MoSi2P4 [P63/mmc] by DD-r²SCANH with spin-orbit coupling → DD-r²SCANH direct–fundamental gap difference E_g,dir − E_g 0.00 eV
LiGaGe₂N₄ [P2₁] by r2SCAN meta-GGA → ρ 5.24 g/cm^3, energy relative to competing phases 3 meV/atom, cohesive energy of the solid 4.42 eV per atom
CoCr₂Se₄ [Fd3̄m] by r2SCAN meta-GGA → cell volume per atom 20.4 Å³ per atom
YNi₂Ge₂ [I4/mmm] by r2SCAN meta-GGA → ρ 7.34 g/cm^3, energy relative to competing phases -44 meV/atom, cohesive energy of the solid 4.95 eV per atom, density of states at the Fermi energy 0.61 per eV per atom
Cd₃Mn₂S₅ [I4̄m2] by r2SCAN meta-GGA → cell volume per atom 23.7 Å³ per atom
La2ScGaO6 [P21/c] by HSE06 hybrid DFT → calculated band gap E_g 6.15 eV
Ba3MoB2O9 [P1] by r2SCAN meta-GGA → cell volume per atom 15.1 Å³ per atom
NpF4 [I422] by r2SCAN meta-GGA → ρ 7.51 g/cm^3, energy relative to competing phases 18 meV/atom, cohesive energy of the solid 5.56 eV per atom; vs lab value: NpF4 (monoclinic, ZrF4 type, C2/c): density 6.8 g/cm³
Ag2LaAlS4 [I-42m] by r2SCAN meta-GGA → calculated band gap E_g 0.76 eV
Na₂BaSnS₄ [Fddd] by DFT (PBE) → calculated band gap E_g 1.63 eV; vs lab value: Na2BaSnS4 (I-42d): band gap 3.27 eV (powder)
Be₂ScF₇ [C2] by PBE0 → cell volume per atom 12.6 Å³ per atom
HfCoAl [Pnma] by r2SCAN meta-GGA → ρ 9.61 g/cm^3, energy relative to competing phases 40 meV/atom, cohesive energy of the solid 5.38 eV per atom, density of states at the Fermi energy 0.58 per eV per atom
Ti₅InC₄ [R3m] by r2SCAN meta-GGA → heat of formation -0.80 eV per atom
alpha-manganese(II) telluride by HSE06+D3 → ρ 6.49 g/cm^3; vs lab value: density 6.062 g/cm³ (α, NiAs type, 298 K, X-ray unit cell volume)
Na5Hg3 [Cmmm] by DFT (PBE) → magnetization M 0.00 μB per atom
BaNd₂NiO₅ [Immm] by r²SCAN+U → cell volume per atom 14.9 Å³ per atom; vs lab value: volume 14.70 Å³/atom (diffraction)
ErOs3Si2 [Imma] by DFT (PBE) → compression modulus 205 GPa
MgMn₂P₂ [P2₁/m] by r²SCAN+rVV10 → calculated E_g (direct) 0.79 eV
CoRhI6 [R3] by HSE06 hybrid DFT → calculated band gap E_g 1.82 eV
Cu₃CoO₆ [R3̄] by r²SCAN+U → largest atomic magnetic moment 0.94 μ_B, μ_0M_s 0.24 T, E(lowest non-FM order) − E(FM) -25 meV per magnetic atom
caustic soda [Pbcm] by r²SCAN+rVV10 → compression modulus 47 GPa
Cs3HgCd2P3 [Pmmn] by r²SCAN+rVV10 → heat of formation -0.42 eV per atom
HgI2 [Cmc21] by HSE06 hybrid DFT → calculated E_g (direct) 3.15 eV; vs lab value: HgI2 (tetragonal, P42/nmc): band gap 2.13 eV (300 K, direct)
NaB4CN3 [Cmcm] by r2SCAN meta-GGA → cell volume per atom 11.6 Å³ per atom
Na₂IrO₄ [Pbam] by r²SCAN+rVV10 (remark: the magnetic order is undecided) → largest atomic magnetic moment 0.36 μ_B, μ_0M_s 0.14 T, abs(P(E_F)) 100 %, E(lowest non-FM order) − E(FM) 3 meV per magnetic atom
Ba₂LaSb₄ [R3̄m] by r2SCAN meta-GGA → calculated band gap E_g 0.00 eV
Sr3CrOsO7 [I4mm] by r2SCAN meta-GGA → largest atomic magnetic moment 2.15 μ_B, μ_0M_s 0.00 T, abs(P(E_F)) 0.0 %, E(lowest non-FM order) − E(FM) -137.7 meV per magnetic atom
Cs₂NaSb [P6₃/mmc] by BEEF-vdW → magnetization M 0.00 μB per atom
CsPb₂FeO₆ [Pm] by r²SCAN+U → calculated band gap E_g 1.54 eV
Cs₂PdI₂Br₄ [I4/mmm], compare: structure by PBEsol against the same structure → PBEsol energy above the lower-energy polymorph reported for this attempt 15 meV/atom
aluminium metaborate [C2/c] by r²SCAN+rVV10 → ρ 2.87 g/cm^3, energy relative to competing phases 59 meV/atom, cohesive energy of the solid 6.71 eV per atom
SiAs2S5 [C2] by r2SCAN meta-GGA → magnetization M 0.00 μB per atom